Pb4SSe3 in P4/mmm, -1.5% uniaxial strain along [001]
functional: PBEsol
volume per atom: 27.4 Å³ per atom

LaMnSi2 in Cmcm, -1% biaxial strain in the (100) plane
functional: PBEsol
lattice parameter a: 4.145 Å
length of lattice vector b: 17.34 Å
cell length c: 3.952 Å
density ρ: 5.847 g/cm^3
mean nearest-neighbour (NN) spacing: 2.525 Å
min. La–1NN distance: 3.084 Å
observed: LaMnSi2 (Cmcm): a = 4.191, b = 17.68, c = 4.073 Å (293 K, diffraction, on the paper's own axes)

ordered CdS₀.₂₅Se₀.₂₅Te₀.₅ in Pm, (001) in-plane biaxial strain of -1.5%
functional: PET-OMat-S (machine-learned potential)
strain energy per atom: 2.737 meV per atom
average in-plane stress (σxx + σyy)/2 (tensile > 0): -0.914 GPa

ordered CdS₀.₅Se₀.₅ in R3m
functional: r2SCAN
lowest zone-center optical phonon frequency (negative if imaginary): 27.99 cm⁻¹

alpha-GeTe in R3m, (0001) in-plane biaxial strain of +1.5%
functional: PBE
harmonic mean of the directional hole effective masses: 0.248 m0
strain energy per atom: 3.264 meV per atom
average in-plane stress (σxx + σyy)/2 (tensile > 0): 1.273 GPa
observed: GeTe (R3m): hole mass 0.3 m_e (2e+20 carriers per cm³, density-of-states)

CdCaOTe in Cmcm, keeping the SrCdOTe lattice
functional: rev-vdW-DF2
mean nearest-neighbour (NN) spacing: 2.500 Å
mean bond length between the Ca site and its 4 nearest neighbours: 2.887 Å

BiCs₃Cl₆ in Fm-3m
functional: LDA
calculated lowest direct band-gap energy E_dir: 3.678 eV

VCsO₂ in P4/mmm
functional: PBE
remark: not the ground state
magnetic moment per atom: 0.63 Bohr magnetons per atom

B1 MgSe, (111) in-plane biaxial strain of +1.2%
functional: PBE+D4
strain energy per atom: 2.620 meV per atom
average in-plane stress (σxx + σyy)/2 (tensile > 0): 1.649 GPa

InS, two-dimensional crystal, keeping the InSe lattice
functional: LDA
electron affinity χ: 5.09 eV

TiCaO₃ in P4mm
functional: HSE06
calculated energy band gap: 3.91 eV
observed: TiCaO3 (perovskite): band gap 3.5 eV (approximate value)

ordered In₀.₅Al₀.₅GaO₃ in Cm, +3.6% strain applied along the [100] axis
functional: PBEsol
volume per atom: 10.8 Å³ per atom